Cd2Zn3S3Te2 (space group R3m, #160) | DFT-PBEsol (remark: without LO-TO splitting) | ω_max(Γ): 322 cm^-1
SnGeSiN4 (space group P21/m) | DFT-PBE (remark: without LO-TO splitting) | ω_max(Γ): 938 cm^-1
CoAl2 (space group P-3m1, #164) | PET-OMat-S (machine-learned potential) (remark: without LO-TO splitting) | ω_max(Γ): 344 cm^-1
YTaC2 (space group R-3m, #166) | DFT (LDA) (remark: without LO-TO splitting) | ω_max(Γ): 688 cm^-1
Ru2IrCo (space group I4/mmm) | SevenNet-l3i5 (machine-learned potential) (remark: without LO-TO splitting) | ω_max(Γ): 198 cm^-1
RuIr3O8 (space group Cmmm, #65) | DFT-PBEsol (remark: without LO-TO splitting) | ω_max(Γ): 772 cm^-1
ScAlO3 (space group R3c) | MACE-MPA-0 (machine-learned potential) (remark: without LO-TO splitting) | ω_max(Γ): 694 cm^-1
W2Mo5 (space group C2/m, #12) | SevenNet-l3i5 (machine-learned potential) (remark: without LO-TO splitting) | ω_max(Γ): 204 cm^-1
MgGeO3 (space group C2/m) | DFT-PBEsol (remark: without LO-TO splitting) | ω_max(Γ): 815 cm^-1; vs experiment: MgGeO3 (R-3): highest zone-centre phonon = 722 cm⁻¹ (powder, Raman and infrared spectroscopy)
Ti3CN2 (space group P-3m1, #164) | PET-MAD-S 1.6 (machine-learned potential) (remark: without LO-TO splitting) | ω_max(Γ): 609 cm^-1
HfSnS4 (space group P21) | PET-OMAD-S (machine-learned potential) (remark: without LO-TO splitting) | ω_max(Γ): 376 cm^-1
Hf2TiC3 (space group P-3m1, #164) | PET-OMat-S (machine-learned potential) (remark: without LO-TO splitting) | ω_max(Γ): 664 cm^-1
RuFeCoSi (space group F-43m) | MACE-MPA-0 (machine-learned potential) (remark: without LO-TO splitting) | ω_max(Γ): 297 cm^-1
InGaSe2 (space group R3m, #160) | DFT (LDA) (remark: without LO-TO splitting) | ω_max(Γ): 271 cm^-1
SnGeSb2Te5 (space group Cm, #8) | MACE-MPA-0 (machine-learned potential) (remark: without LO-TO splitting) | ω_max(Γ): 142 cm^-1
MnNiSeTe (space group P3m1) | DFT-PBE (remark: doubtful; without LO-TO splitting) | ω_max(Γ): 188 cm^-1
Ga2Al2N3P (space group P3m1) | DFT-PBE (remark: without LO-TO splitting) | ω_max(Γ): 690 cm^-1
MnVO4 (space group Cmmm, #65) | DFT-PBEsol (remark: without LO-TO splitting) | ω_max(Γ): 706 cm^-1
Hf5C2N3 (space group R-3m, #166) | DFT-PBE (remark: without LO-TO splitting) | ω_max(Γ): 622 cm^-1
MgCdZnO3 (space group P21/m) | SevenNet-l3i5+D3(BJ) (machine-learned potential) (remark: without LO-TO splitting) | ω_max(Γ): 528 cm^-1
Fe2PtPd (space group Pmmm, #47) | SevenNet-l3i5 (machine-learned potential) (remark: without LO-TO splitting) | ω_max(Γ): 160 cm^-1
Co2SbAsSe2 (space group P21, #4) | PET-OMat-S (machine-learned potential) (remark: without LO-TO splitting) | ω_max(Γ): 284 cm^-1
Si3C2Ge (space group P3m1, #156) | MACE-MPA-0 (machine-learned potential) (remark: without LO-TO splitting) | ω_max(Γ): 781 cm^-1
CuInAl (space group Fmmm) | PET-MAD-S 1.6 (machine-learned potential) (remark: without LO-TO splitting) | ω_max(Γ): 247 cm^-1